Computed values

| Compound | Space group | System | measured | Theory | Result |
|---|---|---|---|---|---|
| LiCaAs | P-62m, hexagonal | - | - | the RPA on formation and cohesion (on PBEsol's orbitals) | formation energy by the RPA -1.16 eV per atom; cohesive energy by the RPA 3.09 eV per atom |
| TiMo3Mn2B4 | Amm2, orthorhombic | - | - | DFT-r2SCAN | formation energy -0.57 eV per atom |
| CuScS2 | P3m1, trigonal | - | - | r2SCAN+D3 | formation energy -1.51 eV per atom |
| V4GeSiC2 | P-6m2, hexagonal | - | - | DFT-r2SCAN | bulk modulus 209 GPa |
| LiMn2Rh5Sb2 | R3m, rhombohedral | - | - | DFT-r2SCAN | largest atomic moment 3.99 μB; magnetisation 0.80 T; size of the spin polarisation at Fermi level 60 %; lead of parallel spins over the best other order 26 meV per magnetic atom |
| CsKF2 | Fd-3m | - | - | DFT-HSE06 | formation energy -2.72 eV per atom |
| La2O(CN2)2 | C2/c, monoclinic | - | - | DFT-r2SCAN | density 4.96 g/cm³; cohesive energy 6.48 eV/atom |
| YHg2 | P6/mmm | - | volume = 23.23 Å³/atom (diffraction) | DFT-PBE | volume 24.4 Å³ per atom |
| Na2BaAsO4F | I4/mcm, tetragonal | - | - | the learned potential PET-MAD, at its own relaxed structure and not DFT's | volume, as a learned potential alone relaxes it 14.21 Å³ per atom; formation energy, as a learned potential alone relaxes it -2.408 eV per atom; energy above rivals, as a learned potential alone relaxes it 26 meV per atom |
| SrRuSbF | P4/nmm, tetragonal | - | - | DFT-r2SCAN | net magnetic moment 0.00 μB per atom |
| Li7N2Br | R-3m | - | - | DD-r2SCANH with spin-orbit coupling | excess of the least direct gap over the band gap by DD-r2SCANH 0.06 eV |
| LuAuBe | P6_3/mmc, hexagonal | - | - | DFT-r2SCAN | formation energy -0.56 eV per atom |
| Sr(SeCN)2 | C2/c | - | - | r2SCAN+rVV10 | volume 20.2 Å³ per atom |
| CsAsF6 | P3m1, trigonal | (11-20) surface plane, atoms: as cut | - | DD-RSH-CAM, with the vacuum from r2SCAN | ionisation energy by DD-RSH-CAM 15.10 eV; electron affinity by DD-RSH-CAM 0.78 eV |
| KTlCr2F6 | I422, tetragonal | - | - | r2SCAN+U | net magnetic moment 0.00 μB per atom |
| TcI2Cl2 | P2/c, monoclinic | - | - | r2SCAN+rVV10 | calculated band gap 1.05 eV |
| SrZrN2 | R-3m, rhombohedral | - | - | DFT-PBE | formation energy -1.31 eV per atom |
| LiBaP | P6_3/mmc, hexagonal | - | - | r2SCANh | calculated least direct gap 1.84 eV; density 3.79 g/cm³ |
| NiAuF5 | P4/mmm, tetragonal | - | - | r2SCAN+U | density 4.88 g/cm³ |
| Ba2TiOF6 | Cc, monoclinic | - | volume = 15.49 Å³/atom (diffraction) | DFT-PBE | volume 16.0 Å³ per atom |
| Ra3BiO3Br3 | R3m, rhombohedral | - | - | r2SCAN+rVV10 | formation energy -2.37 eV per atom |
| Mn4FeCo7Si4 | Pmm2, orthorhombic | - | - | DFT-r2SCAN | net magnetic moment 1.19 μB per atom |
| GdIrSn | P-62m, hexagonal | - | - | DFT-r2SCAN | formation energy -0.87 eV per atom |
| Cs2LiGaP2 | Ibam, orthorhombic | - | - | rev-vdW-DF2 | net magnetic moment 0.00 μB per atom |
| K2Mn3S4 | Ibam, orthorhombic | - | - | r2SCAN+rVV10 | largest atomic moment 4.05 μB; magnetisation 0.00 T; lead of parallel spins over the best other order -336 meV per magnetic atom |
| KZnFeF6 | Imma, orthorhombic | - | - | r2SCAN+U | largest atomic moment 4.07 μB; magnetisation 0.00 T; lead of parallel spins over the best other order -37.5 meV per magnetic atom |
| Li2Ca2BN3 | P6_3/mmc, hexagonal | - | - | DFT-r2SCAN | net magnetic moment 0.00 μB per atom |
| Na2BeP2 | P-42_1m, tetragonal | - | - | DFT-HSE06 | calculated band gap 1.58 eV |
| NaZn4As3 | R-3m | - | volume = 20.61 Å³/atom (200 K, diffraction) | DFT-r2SCAN | volume 20.2 Å³ per atom |
| Ca2La2Cu4O9 | C2/m, monoclinic | - | - | r2SCAN+rVV10 | shear modulus 64 GPa; Young's modulus 165 GPa |
| LiHfTiO4 | Imma | no spin | - | DFT-r2SCAN | formation energy -3.17 eV per atom |
| C5H6S2Cl2 | P2_1/m, monoclinic | - | - | r2SCAN+D4 | net magnetic moment 0.00 μB per atom |